ZnHgSeS [Cc] / Stillinger-Weber (force field) / lowest optical phonon at the zone centre (negative if imaginary): 77.98 cm⁻¹
CuSiAsSe [R3m] / r2SCAN / volume: 20.7 Å³ per atom
Sn3Ti2S7Se3 [P3m1] / r2SCAN+D3(BJ) (remark: without LO-TO splitting) / highest zone-center phonon: 372 cm⁻¹
CdHgZn2Se4 [Cm], -2% uniaxial strain along [100] / Stillinger-Weber (force field) (remark: without LO-TO splitting) / highest zone-center phonon: 318 cm⁻¹
Sn2VNb3 [Amm2] / r2SCAN / density of states within about 0.2 eV of the Fermi level: 0.478 states/eV per atom
SrCu2O3 [Pmmn], -1% uniaxial strain along [001] / r2SCAN / volume: 13.1 Å³ per atom
TaNb2Si3C6 [P3m1] / HSE06 / calculated band gap: 0.00 eV
Ba2OTe [P4/nmm], +4.5% shear strain between [001] and [100] / HSE06 / calculated smallest direct gap: 2.630 eV; vs observed: unstrained Ba2OTe (P4/nmm): band gap 2.93 eV (single crystal, optical absorption edge)
V5Ta [C2/m] / PET-OMat-S (machine-learned potential) / volume: 14.3 Å³ per atom
α-Sn, +1.5% (001) biaxial strain / PBEsol / volume: 35.5 Å³ per atom; vs observed: unstrained Sn (Fd-3m): volume 34.19 Å³/atom (diffraction)
TiZr2S3Se3 [P3m1] / HSE06+D3(BJ) / calculated band gap: 0.66 eV
Os3As2 [P-3m1], under +4.5% shear between [0001] and [11-20] / HISS / calculated band gap: 0.00 eV